Crystal & Symmetry & Case & observed & Theory & Remark & Result \\
\hline
cubic ReTe$_{2}$ (rhenium ditelluride) & #205 & - & - & DFT (LDA) & - & formation energy per atom 0.18 eV per atom \\
hexagonal SnMoS$_{4}$ & #187 & biaxial ε$_{∥}$ = +2%, (0001) plane & - & DFT (LDA) & - & lowest Γ-point phonon frequency excluding acoustic modes (imaginary reported as negative) -38.04 cm-1 \\
tetragonal La$_{2}$ZnTi$_{3}$O$_{10}$ & #119 & biaxial ε$_{∥}$ = +1%, (001) plane & - & DFT-PBE & - & strain along the (001) plane normal -1.445 % \\
HgZnCl$_{4}$ & - & free-standing 2D crystal & - & DFT-PBEsol & - & ionization energy 7.37 eV \\
orthorhombic WRe & #65 & biaxial ε$_{∥}$ = +1%, (100) plane & - & EAM (force field) & - & E(ε) − E(0) 3.865 meV atom⁻¹; direction-averaged in-plane stress σ$_{ip}$ (positive for tension) 4.083 GPa \\
anti-CdI2-type silver(I) oxide & - & - & Ag2O (Pn-3m): volume 17.50 Å³/atom (diffraction) & PET-MAD-S 1.6 (machine-learned potential) & - & volume 14.1 Å3/atom \\
trigonal Al$_{2}$B$_{4}$N$_{5}$P & #164 & - & - & PET-OMAD-S (machine-learned potential) & doubtful: it includes the strain energy of another functional's geometry & formation energy per atom -0.32 eV per atom \\
zinc-blende SnGe & - & at 1.5 gigapascals & - & DFT (LDA) & without LO-TO splitting & highest optical phonon frequency at Γ 240 cm-1 \\
ScBiFe2O6 & R3 & - & - & PBE+U & - & net spin moment 0.00 μB per atom \\
tetragonal HfO$_{2}$ (hafnia) & #137 & - & HfO2 (phase not stated): static permittivity 25 (bulk value) & DFT-PBEsol & doubtful & static dielectric constant 61.5 \\
rhombohedral Sr$_{2}$BiTaO$_{6}$ & #148 & - & - & DFT-PBEsol & doubtful & average electron effective mass 0.80 mₑ \\
cubic perovskite SnTiO$_{3}$ & - & - & - & TPSS & - & volume 12.1 Å3/atom \\
ZnSnO3 & R3c & +2% biaxial strain in the (0001) plane & unstrained ZnSnO3 (R3c): a = 5.262, c = 14.003 Å (powder) & DFT-PBE & - & unit-cell edge length a 5.457 Å; cell length c 13.97 Å; mass density 6.417 g/cm3; mean NN distance 2.054 Å; d$_{min}$(Sn–first shell) 2.093 Å; longest Sn–neighbour distance in the first coordination sphere 2.148 Å \\
PbSe (lead(II) selenide) & - & free-standing 2D crystal & - & rVV10 & - & theoretical electronic band gap 1.21 eV \\
fluorite-type strontium fluoride & - & biaxial ε$_{∥}$ = +1.5%, (001) plane & - & PBE+D3(BJ) & - & directional harmonic mean hole mass ⟨1/m$_{h}$*⟩⁻¹ 2.258 mₑ; E(ε) − E(0) 2.606 meV atom⁻¹; direction-averaged in-plane stress σ$_{ip}$ (positive for tension) 1.909 GPa \\
hexagonal Li$_{4}$CuAsF$_{3}$ & #191 & at 3 gigapascals & - & DFT-PBEsol & - & DOS within ~0.2 eV of E$_{F}$ 0.435 states/eV per atom \\
monoclinic BaPbN$_{2}$C$_{2}$S$_{2}$Cl$_{2}$ & #6 & -1.6% axial strain in the [010] direction & - & HSE06@PBE & - & theoretical E$_{g}$ (direct) 3.977 eV \\
TaNb2C3 & Immm & - & - & DFT-PBE & - & volume 11.3 Å3/atom \\
CdSn$_{5}$O$_{6}$ & - & free-standing 2D crystal, in the unit cell of MgSn$_{5}$O$_{6}$ & - & HSE06@PBE & - & theoretical E$_{g}$ (direct) 2.393 eV \\
orthorhombic Sr$_{2}$CuFe$_{2}$O$_{5}$ & #71 & - & - & PBE+U & - & highest spin magnetic moment among all atomic sites 3.650 Bohr magnetons \\
layered hexagonal aluminum nitride & - & - & AlN (P63mc): shear modulus 130.8 GPa, Young's modulus 345 GPa (298 K), Poisson's ratio 0.25 (ceramic, 298 K), longitudinal speed of sound 10.4 km/s & DFT-PBEsol & - & Voigt–Reuss–Hill shear modulus 124.6 GPa; modulus of elasticity (Hill average) 313.1 GPa; energy relative to wurtzite 87.22 meV atom⁻¹; Poisson's ratio (Hill) 0.256; longitudinal sound velocity v$_{l}$ (polycrystalline) 10.44 km s⁻¹ \\
PtLi & Pm-3m & - & - & DFT-PBEsol & - & mass density 13.39 g/cm3; mean NN distance 2.534 Å; unit-cell edge length a 2.926 Å; avg. NN distance at the Pt site (8 neighbors) 2.534 Å \\
purple plague (AuAl$_{2}$) & #225 & +0.8% axial strain in the [001] direction & unstrained AuAl2 (Fm-3m): volume 18.00 Å³/atom (diffraction) & DFT-PBEsol & - & volume 18.3 Å3/atom \\
monoclinic Mg$_{10}$SSe$_{8}$Te & #8 & - & - & DFT-PBEsol & - & average electron effective mass 0.19 mₑ \\